First-principles data

chalcostibite copper antimony disulfide by DSH => calculated smallest valence-to-conduction band gap at the same k-point 1.683 eV [measured: smallest direct gap 1.41 eV (orthorhombic chalcostibite, powder, UV-VIS-NIR diffuse reflectance)]